Computed values

rigid-ion Morse (force field) gives ordered Mg0.5Zn0.5O [No. 156] (-1% biaxial strain parallel to (10-10)) a cell volume per atom of 11.8 Å^3/atom.
DFT-LDA gives C5GeSn6 [No. 156] (P = 2 GPa) a cell volume per atom of 16.9 Å^3/atom.
PET-OMAD-S (machine-learned potential) gives ordered Sn0.125Si0.375Ge0.5 [No. 38] (-1% biaxial strain parallel to (010)) a cell volume per atom of 22.6 Å^3/atom.
PW91 gives ordered AgIn0.5Ga0.5Te2 [No. 40] a cell volume per atom of 34.2 Å^3/atom.
DFT-LDA predicts that CdMgO3Zn [No. 156] (+2% biaxial strain parallel to (11-20)) has a cell volume per atom of 10.7 Å^3/atom.
DFT-LDA predicts that RbZn4As3 [P4/mmm] (+0.75% biaxial strain in the (001) plane) has a cell volume per atom of 21.1 Å^3/atom. As measured, unstrained RbZn4As3 (P4/mmm) has a volume of 22.52 Å³/atom (200 K, diffraction).
GGA-PBE gives CCo2Hf4 [No. 227] a cell volume per atom of 15.8 Å^3/atom.
PBE+D3(BJ) predicts that cubic CsI3Pb (P = 4 GPa) has a cell volume per atom of 43.5 Å^3/atom. Measurements on CsI3Pb (Pnma) at ambient pressure find a volume of 44.51 Å³/atom (295 K, diffraction).